Calculated properties

1. Hg3AsS4Cl in P63mc, on the r2SCAN structure: QSGW with the vertex calculated direct band gap 3.27 eV
2. Rb2Cu2TiS4 in #132, at the r²SCAN equilibrium geometry: PBEsol-1/2 calculated direct band gap 2.61 eV
3. cubic cobalt(II,III) oxide: RPBE (remark: the highest polar mode's) transverse optical phonon frequency at the Γ point 566 cm^-1
4. alpha-zinc phosphide, at the r²SCAN equilibrium geometry: G0W0 from r2SCAN calculated band gap 1.21 eV; vs experiment: band gap = 1.5 eV (300 K, direct)
5. A15 trimolybdenum silicide in #223: DFT (PBEsol) incompressibility 269 GPa
6. NaSi3BO8 in P-1: r2SCAN+D3 elastic stiffness c33 124 GPa, elastic stiffness c44 60.5 GPa, elastic stiffness c66 40.5 GPa
7. half-Heusler LuPtBi: DFT (r2SCAN) average volume per atom 24.3 Å³/atom
8. Zr2Ga in I4/mcm: PET-MAD (a learned potential that was trained on r2SCAN), at its own relaxed structure and not DFT's average volume per atom 20.6 Å³/atom; vs experiment: volume = 20.39 Å³/atom (diffraction)
9. MnPS3 (manganese phosphorus trisulfide) in #12: r2SCAN+D4 unit-cell parameter a 6.031 Å, unit-cell edge length b 10.451 Å, c-axis length 6.803 Å, β 106.98 °; vs experiment: a = 6.077, b = 10.524, c = 6.796 Å (on the paper's own axes)
10. monoclinic germanium phosphide: OFR2 unit-cell parameter a 15.587 Å, unit-cell edge length b 3.625 Å, c-axis length 9.320 Å, β 103.33 °; vs experiment: a = 15.195, b = 3.634, c = 9.194 Å (single crystal, single-crystal X-ray diffraction, on the paper's own axes)
11. L12 YPd3 in #221: hybrid DFT (HSE06) average volume per atom 17.2 Å³/atom; vs experiment: volume = 16.89 Å³/atom (diffraction)
12. antifluorite magnesium silicide: DFT (PBE) total (electronic + ionic) dielectric constant 23.5; vs experiment: static permittivity = 20 (300 K, quoted from Madelung's handbook)
13. tetragonal europium orthovanadate in #141: DFT (PBE) unit-cell parameter a 7.346 Å, c-axis length 6.414 Å; vs experiment: a = 7.237, c = 6.367 Å (zircon)
14. AgAuTe4 in #13: rev-vdW-DF2 incompressibility 37 GPa; vs experiment: bulk modulus = 41.1 GPa (low-pressure monoclinic P2/c, single crystal, 300 K, high-pressure XRD)
15. B2 thallium chloride: RPBE high-frequency dielectric constant 4.39; vs experiment: electronic permittivity = 4.76 (293 K)
16. 2H-molybdenum diselenide: optB88-vdW incompressibility 47 GPa; vs experiment: bulk modulus = 45.7 GPa